HSEsol run on orthorhombic BaCu2ZrSe4 in Pma2, no. 28 finished: computed direct band gap = 2.25 eV, D_calc = 5.08 g cm⁻³, energy above the convex hull of competing phases = 73 meV per atom
r2SCAN+rVV10 run on rhombohedral nickel(II) hydroxide in R-3m, no. 166 finished: volume per atom = 7.7 Å³ per atom [lab value: Ni(OH)2 (P-3m1): volume 7.80 Å³/atom (293 K, diffraction)]
r2SCAN+rVV10 run on monoclinic K6Si2O7 in P2_1/c, no. 14 finished: bulk modulus = 51 GPa
r2SCAN+D4 run on GeNCl in Pmn21 finished: D_calc = 3.54 g cm⁻³
r2SCAN+D4 run on monoclinic IrSeI in C2/m, no. 12 finished: total magnetic moment per atom = 0.00 Bohr magnetons per atom
DFT-r2SCAN run on PdSn2 in Fm-3m finished: upper edge of the occupied d band = -2.33 eV
DFT-PBE run on Rh2Ir3Si3 in P-3m1, no spin finished: volume per atom = 14.3 Å³ per atom
DFT-r2SCAN run on monoclinic Na3RuO4 in P2/c, no. 13 finished: D_calc = 4.20 g cm⁻³, energy above the convex hull of competing phases = -68 meV per atom, atomisation energy per atom = 4.21 eV atom⁻¹
DFT-r2SCAN run on BaMnO4 in Pnma finished: D_calc = 4.71 g cm⁻³, energy above the convex hull of competing phases = 31 meV per atom, atomisation energy per atom = 4.95 eV atom⁻¹, D(E_F) = 0.45 per eV per atom [lab value: density 4.85 g/cm³]
DFT-r2SCAN run on rhombohedral Hf3Ni4Os3B2 in R3m, no. 160 finished: volume per atom = 13.4 Å³ per atom
DFT-r2SCAN run on orthorhombic Ba6NiHgSn in Immm, no. 71, non-spin-polarized finished: volume per atom = 42.5 Å³ per atom
PET-MAD, harmonic (on a structure that the potential relaxed and DFT didn't) run on orthorhombic Cs2RbIrCl6 in Cmmm, no. 65, element: Rb finished: lowest Γ-point optical phonon frequency from a machine-learned potential (negative if imaginary) = -55 cm^-1, highest zone-centre mode wavenumber from an ML force field neglecting LO/TO splitting = 340 cm^-1, lowest phonon frequency at cell-doubling wavevectors from a machine-learning potential (negative if imaginary) = -55 cm^-1, most negative phonon frequency (MLIP, 0 if no imaginary modes) = -55 cm^-1, highest phonon frequency from a machine-learned interatomic potential = 341 cm^-1
DFT-PBE run on LaIrGe in I41md finished: volume per atom = 23.0 Å³ per atom
r2SCAN+U run on rhombohedral Zn3Fe2O6 in R3m, no. 160 finished: magnetization allowing for noncollinear spins = 0.00 T, resultant moment per magnetic site with spin orientations relaxed = 0.00 μ_B
DFT-r2SCAN run on ThAgSi in P63/mmc finished: D_calc = 9.11 g cm⁻³, energy above the convex hull of competing phases = 10 meV per atom, atomisation energy per atom = 4.97 eV atom⁻¹, D(E_F) = 0.94 per eV per atom
DFT-r2SCAN run on hexagonal Zr5Ga4 in P6_3/mcm, no. 193 finished: D_calc = 6.99 g cm⁻³, energy above the convex hull of competing phases = 47 meV per atom, atomisation energy per atom = 5.04 eV atom⁻¹, D(E_F) = 0.95 per eV per atom
DFT-PBE run on monoclinic La5B2N6 in C2/m, no. 12 finished: computed energy gap = 0.00 eV
DFT-r2SCAN run on hexagonal Hf2NbB4N in P6_3/mmc, no. 194 finished: volume per atom = 10.1 Å³ per atom
DFT-r2SCAN run on hexagonal LuScCo6B4 in P6/mmm, no. 191 finished: D_calc = 8.33 g cm⁻³, energy above the convex hull of competing phases = 8 meV per atom, atomisation energy per atom = 5.57 eV atom⁻¹, D(E_F) = 0.35 per eV per atom
DFT-HSE06 run on CaIrO3-type sodium magnesium fluoride finished: computed direct band gap = 9.10 eV, D_calc = 3.11 g cm⁻³, energy above the convex hull of competing phases = 31 meV per atom [lab value: NaMgF3 (neighborite, Pnma): density 3.03 g/cm³]
DFT-HSE06 run on beta-BaCu4S3 finished: computed energy gap = 0.88 eV
DFT-r2SCAN run on hexagonal Zr3Ti2GaAl3 in P6_3/mcm, no. 193 finished: formation energy = -0.46 eV atom⁻¹
DFT-HSE06 run on trigonal AgGaP2S6 in P-31c, no. 163 finished: computed direct band gap = 2.18 eV
DFT-r2SCAN run on monoclinic lead chromate finished: D_calc = 6.09 g cm⁻³, energy above the convex hull of competing phases = -92 meV per atom, atomisation energy per atom = 4.71 eV atom⁻¹ [lab value: density 6.12 g/cm³ (monoclinic, 288 K), cohesive energy 2519.2 kJ/mol (298 K)]
the learned potential PET-OMATPES, at its own relaxed structure and not DFT's run on triclinic Li2Co2P3O11 in P1, no. 1 finished: V_0 (MLIP-relaxed structure) = 11.73 Å³ per atom, formation energy from a machine learning potential at its own optimized geometries = -2.143 eV atom⁻¹, ML-potential decomposition energy (negative if stable, all structures relaxed with the same potential) = 26 meV per atom
DFT-r2SCAN run on Rb2PtO2 in Immm finished: shear modulus = 27 GPa, Young's modulus of elasticity = 70 GPa
DFT-r2SCAN run on orthorhombic Ba2RhH5 in Pmn2_1, no. 31 finished: r2SCAN electronic dielectric constant = 6.40
DFT-r2SCAN run on La3Si2B12 in Cmmm finished: D_calc = 4.87 g cm⁻³, energy above the convex hull of competing phases = 25 meV per atom, atomisation energy per atom = 6.23 eV atom⁻¹, D(E_F) = 0.19 per eV per atom
DFT-r2SCAN run on cubic Sc3SiN in Pm-3m, no. 221 finished: D_calc = 3.62 g cm⁻³, energy above the convex hull of competing phases = 72 meV per atom, atomisation energy per atom = 5.54 eV atom⁻¹, D(E_F) = 0.54 per eV per atom
DFT-PBE run on rhombohedral sodium niobate in R-3c, no. 167 finished: computed direct band gap = 2.02 eV [lab value: NaNbO3 (Pbcm): smallest direct gap 4.45 eV (295 K, spectroscopic ellipsometry)]
DFT-r2SCAN run on cubic Ba2NiIrO6 in Fm-3m, no. 225 finished: saturation magnetization = 0.45 T
G0W0 from r2SCAN run on BaBOF3 in Cc, start: r²SCAN finished: minimum over k of E_c(k) − E_v(k) in r2SCAN-based G0W0 = 11.20 eV, E_g,dir − E_g (G0W0 on r2SCAN) = 0.14 eV